Calculated properties

crystal & symmetry & case & method & remark & volume [Å³/atom] & experiment \\
\hline
ScBrI$_{2}$ & C2/m & - & r²SCAN+D3(BJ)+SOC & - & 35.2 & - \\
ordered Zr$_{0.5}$Hf$_{0.5}$Ga$_{3}$ & P4/mmm & - & MS2 & - & 16.7 & - \\
AgInP$_{2}$Se$_{5}$S & P1 & - & SevenNet-0+D3(BJ) (machine-learned potential) & - & 23.1 & - \\
MgRuSi$_{2}$O$_{6}$ & C2/m & - & PBEsol & - & 10.5 & - \\
CoAl$_{3}$ & Cmcm & - & LDA & - & 13.2 & - \\
ScMnNi$_{2}$ & P4/mmm & - & r2SCAN & - & 13.8 & - \\
ordered K$_{1.5}$Na$_{0.5}$N$_{2}$Cl & Cm & - & PET-MAD-S 1.6 (machine-learned potential) & - & 21.8 & - \\
zirconium nickel tin & P6$_{3}$mc & - & MACE-MPA-0 (machine-learned potential) & - & 18.6 & ZrNiSn (F-43m): volume = 18.91 Å³/atom (diffraction) \\
MgLaRu$_{2}$Ge$_{2}$ & P4mm & - & rev-vdW-DF2 & - & 19.9 & - \\
LiAgC$_{2}$ & P-6m2 & - & HSE06 & - & 16.9 & - \\
full-Heusler HfNi2Sn & Fm-3m & - & GAM & - & 15.5 & volume = 15.19 Å³/atom (diffraction) \\
MgZn$_{5}$O$_{6}$ & P-3m1 & 12 GPa & PET-OMat-S (machine-learned potential) & - & 9.5 & - \\
ordered Ca$_{2}$SiSe$_{3.5}$S$_{0.5}$ & Pm & -0.8% (100) biaxial strain & PET-OMAD-S+D3(BJ) (machine-learned potential) & - & 23.0 & - \\
HfAlC2 & P4/mmm & - & AM05 & - & 11.2 & - \\
ordered Mg$_{0.5}$Cd$_{0.5}$Pd & Fm-3m & - & r2SCAN & - & 16.4 & - \\
Mg$_{2}$HfO$_{4}$ & C2/m & - & r2SCAN & - & 12.8 & - \\
MgSc2Rh & P4mm & at 6 GPa & revTPSS & doubtful: the cell isn't fully relaxed & 18.3 & - \\
CaMg$_{2}$Bi$_{2}$ & P-3m1 & - & vdW-DF3-opt2 & - & 29.7 & volume = 29.76 Å³/atom (diffraction) \\
Sr$_{2}$AlAu & Amm2 & - & r²SCAN+SOC & - & 31.5 & - \\
La$_{3}$AuGa$_{2}$ & P4/mmm & - & HISS & - & 27.2 & - \\
Y2AgAuS4 & Pm & - & HISS & - & 23.6 & - \\
Hf4S2Se5Te & P3m1 & - & r²SCAN+D3(BJ) & - & 25.1 & - \\
Zn$_{2}$PbO$_{4}$ & Fd-3m & - & r2SCAN & - & 12.2 & - \\
As2OSe2 & C2/m & - & HSE06+D3(BJ) & - & 19.5 & - \\
NaMgTeI & P3m1 & - & PET-OMAD-S (machine-learned potential) & - & 33.1 & - \\
B$_{5}$As$_{2}$P$_{3}$ & R3m & - & PBEsol & - & 12.3 & - \\
Sc$_{2}$HfCu & P4/mmm & - & r2SCAN & - & 20.1 & - \\
CaAg$_{3}$Ga & I4mm & - & PET-OMat-S (machine-learned potential) & - & 21.7 & - \\
CdIn2SnO6 & R3 & -1.5% uniaxial strain along [1-100] & LDA & - & 12.5 & - \\
Au$_{2}$Ag$_{3}$ & I4/mmm & 3 GPa & HSEsol & - & 16.6 & - \\
InGaZnO4 & R3m & -1.5% uniaxial strain along [1-100] & PBEsol & - & 11.6 & - \\
Mg$_{2}$PtAl & P6$_{3}$/mmc & - & r²SCAN+D3(BJ)-ATM & - & 17.5 & - \\